formula & symmetry & case & method & cell volume per atom [Å³ per atom] & measured \\
\hline
Y$_6$Pd$_2$LiAg$_3$ & I4mm & - & BEEF-vdW & 23.7 & - \\
Si$_2$Sb$_2$TeSe$_5$ & P1 & - & rVV10 & 28.3 & - \\
EuLaZn$_3$In & P3m1 & - & DFT-PBEsol & 23.0 & - \\
Sc$_2$CrMn$_2$Fe & C2/m & - & MACE-MPA-0 (machine-learned potential) & 14.5 & - \\
Zr3In & P63/mmc & - & PET-OMAD-S (machine-learned potential) & 21.6 & Zr3In (Pm-3m): volume 22.18 Å³/atom (diffraction) \\
FeRu$_3$Ga$_{12}$ & Amm2 & +3.6% biaxial strain in the (001) plane & PET-MAD-S 1.6 (machine-learned potential) & 17.9 & - \\
InAl2N3 & P3m1 & -3% uniaxial strain along [0001] & PBEsol+D3(BJ) & 11.8 & - \\
Sc2SnTe4 & Cmmm & - & WC & 28.8 & - \\
SrCrF$_6$ & P312 & - & PBEsol+U & 15.5 & SrCrF6 (R-3m): volume 12.52 Å³/atom (diffraction) \\
ordered PbS$_{0.4}$Se$_{0.6}$ & I4/mmm & +1.5% biaxial strain in the (001) plane & mBEEF & 29.2 & - \\
4H-tin disulfide & - & at 4.5 GPa & r2SCAN+D3(BJ) & 20.7 & - \\
HfPt$_3$S$_8$ & P$\bar{3}$m1 & +3% biaxial strain in the (0001) plane & MACE-MPA-0+D3(BJ) (machine-learned potential) & 19.4 & - \\